Computed values

## Cd2Pt2SSe3 [R3m]
r2SCAN meta-GGA results
volume per atom: 19.8 A^3/atom

## L10 IrNb
HSE06 hybrid DFT results
volume per atom: 15.6 A^3/atom
observed: volume = 15.65 Å³/atom (diffraction)

## CdTe2Zn [Pmn21]
SOGGA11 results
volume per atom: 36.2 A^3/atom

## TiVN2 [C2/m]
SevenNet-0 (machine-learned potential) results
volume per atom: 9.2 A^3/atom

## CaF2 [Fm-3m]
WC results
volume per atom: 13.3 A^3/atom
observed: volume = 13.50 Å³/atom (100 K, diffraction)

## AlB3N4 [P-4m2], +1.2% biaxial strain in the (001) plane
SG4 results
volume per atom: 7.0 A^3/atom

## Pb4SSeTe2 [R-3m]
DFT (PBEsol) results
volume per atom: 30.0 A^3/atom

## As2In4NP [Cm], +2% axial strain in the [001] direction
r2SCAN meta-GGA results
volume per atom: 24.3 A^3/atom

## Ag2MgSiTe4 [I-42m]
SG4 results
volume per atom: 30.3 A^3/atom

## CrPd2Pt8W [Fmmm]
HSE06 hybrid DFT results
volume per atom: 15.0 A^3/atom

## EuGe6Pt2Sr [Amm2]
PET-OMat-S (machine-learned potential) results
volume per atom: 20.8 A^3/atom

## FrI4Na3 [Cmmm]
DFT (PBEsol) results
volume per atom: 39.5 A^3/atom

## Al4Ga [I4/m]
mBEEF results
volume per atom: 16.3 A^3/atom

## NbTe2 [P63/mmc]
r2SCAN+D3(BJ) results
volume per atom: 26.5 A^3/atom
observed: NbTe2 (C2/m): volume = 26.20 Å³/atom (diffraction)

## Ca2O4Pd [Cmmm]
r2SCAN meta-GGA results
volume per atom: 14.4 A^3/atom

## SrSnV2O8 [P-3m1], -3% biaxial strain in the (11-20) plane
DFT (PBEsol) results
volume per atom: 14.8 A^3/atom